DFT results

* CrTiCN (Cm), +1.2% uniaxial strain along [010]: PET-OMat-S (machine-learned potential) volume per atom 9.5 Å^3/atom
* Cs2GeI6 (Fm-3m): DFT (PBEsol) cell parameter a 11.33 Å, density ρ 5.027 g/cm³, average nearest-neighbour interatomic distance 3.043 Å, shortest center-to-vertex distance in the Ge coordination polyhedron 2.768 Å, distance from germanium to the furthest atom in its first coordination sphere 2.768 Å
* Ru2VN3 (P-6): PET-OMat-S (machine-learned potential) lowest ω_opt(Γ) (< 0 if imaginary) -135.5 1/cm
* SrPb3 (Pm-3m): r2SCAN meta-GGA computed energy band gap 0.00 eV; vs experimental value: band gap = 0 eV (a metal, no gap)
* wurtzite AlP, -1.2% biaxial strain in the (11-20) plane: WC computed smallest direct gap 2.233 eV; vs experimental value: unstrained AlP (F-43m): smallest direct gap = 3.6 eV (298 K)
* δ′-Ti2N (I41/amd), -1.6% biaxial strain in the (001) plane: PET-MAD-S 1.6 (machine-learned potential) volume per atom 12.3 Å^3/atom; vs experimental value: unstrained Ti2N (I41/amd): volume = 12.58 Å³/atom (diffraction)
* LiMnS2 (C2/m): DFT (PBEsol) (remark: not the ground state) mean Mn-site bond distance (CN = 6) 2.344 Å
* Pb3HfTi2O9 (Cmm2): DFT (PBEsol) volume per atom 13.0 Å^3/atom